Simulation summary

Calculations on K$_2$NiCl$_4$ [P4/mmm] with LDA yield a theoretical energy band gap of 0.6 eV.
Calculations on BaSnSSe [Pmm2] with r2SCAN yield an average electron effective mass of 0.45 m₀.
Calculations on CrCu$_5$ [P4/mmm] with r2SCAN+rVV10 (remark: not the ground state; doubtful: it includes the strain energy of another functional's geometry) yield a formation enthalpy of 0.2 eV atom⁻¹.
With HSEsol, we obtain for TaNi$_2$ [Cmmm] a density of states N(E) averaged over approximately E$_F$ ± 0.4 eV of 0.719 states/eV per atom.
With HSE06+D3, we obtain for HfZrBr$_8$ [P2] a theoretical smallest direct gap of 4.107 eV.
Calculations on In$_5$As$_4$Sb [R3m] (-1.5% uniaxial strain parallel to [11$\bar{2}$0]) with r2SCAN yield a volume of 30 A^3/atom.
Calculations on InAlO3 [R3c] with PBEsol yield a static dielectric constant of 14.
With PBEsol, we obtain for Ca$_3$SeTe$_2$ [Immm] a lowest zone-center optical phonon frequency (negative if imaginary) of 71.78 cm⁻¹, a mean electronic dielectric constant ε$_∞$ of 6.570 and a zero-frequency electronic refractive index (directional average) of 2.563.
Calculations on WTiGe$_2$ [P$\bar{6}$m2] with PET-OMAD-S (machine-learned potential) yield a Voigt–Reuss–Hill shear modulus of 64.30 GPa, an E$_{VRH}$ of 170.2 GPa, a c$_{11}$ of 183.2 GPa, a c$_{12}$ of 122.8 GPa, a c$_{13}$ of 156.2 GPa and a c$_{33}$ of 272.8 GPa.
With HSE06, we obtain for RbNaAsH [P3m1] (with the lattice vectors of CsNaAsH) a theoretical energy band gap of 1.2 eV.
With PET-OMat-S (machine-learned potential), we obtain for NaCuCdS$_2$ [P3m1] a formation enthalpy of -0.7 eV atom⁻¹.
Calculations on BaSrPb$_4$Te$_6$ [C2/m] (-2.4% uniaxial strain parallel to [010]) with HSE06 yield a theoretical energy band gap of 1.8 eV.
Calculations on CrB-type scandium monosilicide [Cmcm] (-1% uniaxial strain parallel to [010]) with HSE06 yield a density of states N(E) averaged over approximately E$_F$ ± 0.2 eV of 0.404 states/eV per atom, a ⟨v$_F$⟩ of 5.631 10⁵ m/s, a ΔE vs. the undeformed cell of 1.390 meV per atom and a tension-positive uniaxial stress of -2.482 GPa.
With PBEsol, we obtain for Y$_2$Rh$_2$In [Immm] a bulk modulus B of 112 GPa.
Calculations on HfGe [Pnma] with PBEsol (remark: without LO-TO splitting) yield a highest-frequency Γ mode without LO–TO splitting of 248 cm⁻¹.
With r2SCAN0, we obtain for CdI2-type hafnium diselenide a theoretical energy band gap of 2.1 eV. In experiments on HfSe2 (P-3m1), the band gap is 1.1 eV.
Calculations on Ga$_3$Al$_2$P$_3$Sb$_2$ [Imm2] (under biaxial strain of -3% in the (001) plane, other dimensions fixed) with PBEsol yield a ΔE vs. the undeformed cell of 22.39 meV per atom and a ⟨σ$_∥$⟩ (tension positive) of -5.487 GPa.
Calculations on Mg2RuIn [P63/mmc] with rSCAN (remark: doubtful: it includes the strain energy of another functional's geometry) yield a formation enthalpy of -0.1 eV atom⁻¹.
With HSE06, we obtain for Sc2TiNbGe2 [P-4m2] a formation enthalpy of -0.8 eV atom⁻¹.
With PET-MAD-S 1.6 (machine-learned potential), we obtain for Cs2K2CdP2 [R-3m] a volume of 41 A^3/atom.
Calculations on SrMgScPt$_2$ [I$\bar{4}$m2] with PBEsol (remark: without LO-TO splitting) yield a highest-frequency Γ mode without LO–TO splitting of 305 cm⁻¹.
With LDA, we obtain for ZrVBr$_6$ [P$\bar{3}$1m] (P = 3 GPa) a largest on-site spin moment of 2.137 μB.
With r2SCAN, we obtain for Cd2Ag3 [Immm] a volume of 18 A^3/atom.
Calculations on CaBiSbTiO$_6$ [R3] with HSE06 yield a theoretical energy band gap of 3.8 eV.